{"compound": "cubic magnesium yttrium nitride (MgY₃N)", "space_group": "Pm3̄m, no. 221", "system": "constrained to the MgSc₃N lattice", "method": "DFT-r2SCAN", "mean nearest-neighbour distance [Å]": 2.447, "mean distance d_avg of the 2 nearest atoms from the Y site [Å]": 2.260}
{"compound": "monoclinic AlBN₂", "space_group": "Pm, no. 6", "system": "under uniaxial strain of +2% in the [100] direction, other dimensions fixed", "method": "r2SCAN+rVV10", "remark": "without LO-TO splitting", "ω_max(Γ) [cm⁻¹]": 1412}
{"compound": "tetragonal La₄P₃Se", "space_group": "I4/mmm, no. 139", "method": "DFT-r2SCAN", "density of states within about 0.2 eV of the Fermi energy [states/eV per atom]": 0.253}
{"compound": "Ti3SnO8", "space_group": "P-43m", "system": "on the lattice of Zr3SnO8", "method": "DFT-HSE06", "calculated smallest direct gap [eV]": 3.483}
{"compound": "orthorhombic Ti-Au compound TiAu₅", "space_group": "Cmmm, no. 65", "system": "under 5 GPa", "method": "DFT (LDA)", "magnetic moment per atom [μB/atom]": 0.06}
{"compound": "orthorhombic Y-Zn-Al compound YZn₂Al", "space_group": "Amm2, no. 38", "method": "DFT-r2SCAN", "density of states within about 0.2 eV of the Fermi energy [states/eV per atom]": 0.318}
{"compound": "tetragonal BaBe₂PAs", "space_group": "I4mm, no. 107", "method": "TM", "volume [Å³/atom]": 18.4}
{"compound": "trigonal tin lead silicide (Sn₃Pb₃Si₂)", "space_group": "P3m1, no. 156", "system": "(0001) biaxial strain, ε = -0.5%", "method": "DFT-PBEsol", "density of states within about 0.2 eV of the Fermi energy [states/eV per atom]": 0.249, "ΔE vs. the undeformed cell [meV atom⁻¹]": 0.328, "average in-plane stress (tensile positive) [GPa]": -0.345}
{"compound": "orthorhombic Co-Cu-Pd compound CoCuPd₈", "space_group": "Cmmm, no. 65", "method": "EAM (force field)", "remark": "without LO-TO splitting", "ω_max(Γ) [cm⁻¹]": 232}
{"compound": "trigonal magnesium zinc nitride (MgZn₂N₂)", "space_group": "P3̄m1, no. 164", "system": "(0001) biaxial strain, ε = -1%", "method": "DFT-PBEsol", "ΔE vs. the undeformed cell [meV atom⁻¹]": 2.382, "average in-plane stress (tensile positive) [GPa]": -2.975}
{"compound": "monoclinic indium tantalum oxide (InTaO₄)", "space_group": "C2/m, no. 12", "method": "DFT-PBEsol", "remark": "without LO-TO splitting", "ω_max(Γ) [cm⁻¹]": 896, "experiment": "InTaO4 (P2/c): highest zone-centre phonon = 829 cm⁻¹ (powder, Raman scattering)"}
{"compound": "tetragonal Na₂CuPS₄", "space_group": "I4̄, no. 82", "system": "constrained to the Ag₂CuPS₄ lattice", "method": "DFT-PBEsol", "calculated smallest direct gap [eV]": 2.434}
{"compound": "LaTi3", "space_group": "Cmmm", "system": "on the lattice of LaSc3", "method": "DFT (LDA)", "density of states within about 0.2 eV of the Fermi energy [states/eV per atom]": 2.356, "⟨vF⟩ [10⁵ m/s]": 2.009, "max. atomic spin moment ms [Bohr magnetons]": 0.000}
{"compound": "monoclinic Ca₂O₅I", "space_group": "C2, no. 5", "method": "DFT-HSE06", "ΔEf [eV per atom]": -1.64}
{"compound": "cubic ordered Hf₀.₇₅Zr₀.₂₅", "space_group": "Pm3̄m, no. 221", "method": "DFT-r2SCAN", "ΔEf [eV per atom]": 0.08}
{"compound": "monoclinic Sr₂Mg₃AsP₇", "space_group": "Cm, no. 8", "method": "AK13", "hole effective mass mh* harmonically averaged over directions [mₑ]": 0.861}
{"compound": "AuGeSb", "space_group": "P213", "method": "DFT-HSE06", "Voigt–Reuss–Hill shear modulus [GPa]": 34.16, "E_VRH [GPa]": 90.82, "c11 [GPa]": 172.3, "c12 [GPa]": 46.80, "c44 [GPa]": 22.19, "Poisson's ratio (Hill)": 0.329}
{"compound": "Ti2AgAl3", "space_group": "Cmmm", "system": "+1.5% biaxial strain in the (010) plane", "method": "PBEsol+DMFT", "calculated energy gap [eV]": 0.00}
{"compound": "tetragonal Sc-Rh-Pt-In compound ScRhPtIn", "space_group": "I4̄m2, no. 119", "method": "vdW-DF-cx", "remark": "doubtful: it includes the strain energy of another functional's geometry", "ΔEf [eV per atom]": -0.88}
{"compound": "trigonal SiC", "space_group": "P3m1, no. 156", "system": "(112̄0) biaxial strain, ε = +3%", "method": "DFT (LDA)", "wavenumber of the lowest-lying optical phonon at the Brillouin zone centre (negative if imaginary) [cm⁻¹]": 161.3}
{"compound": "Ag2SnSSe2", "space_group": "Cmc21", "method": "DFT-PBEsol", "volume [Å³/atom]": 25.7}
{"compound": "tetragonal Hf-Pd-Ag compound Hf₂Pd₃Ag", "space_group": "P4mm, no. 99", "system": "uniaxial strain ∥ [001]: +0.5%", "method": "HSEsol+SOC", "calculated energy gap [eV]": 0.00}
{"compound": "orthorhombic CuGe₂As₃", "space_group": "Imm2, no. 44", "method": "DFT-r2SCAN", "remark": "without LO-TO splitting", "ω_max(Γ) [cm⁻¹]": 278}
{"compound": "orthorhombic BiInSb₂Te₆", "space_group": "Imm2, no. 44", "method": "DFT-PBEsol", "Voigt–Reuss–Hill shear modulus [GPa]": 12.07, "E_VRH [GPa]": 33.47, "Poisson's ratio (Hill)": 0.387, "polycrystalline longitudinal sound velocity [km s⁻¹]": 3.031, "vt (polycrystal) [km s⁻¹]": 1.304, "Debye temperature from elastic constants [K]": 139.4}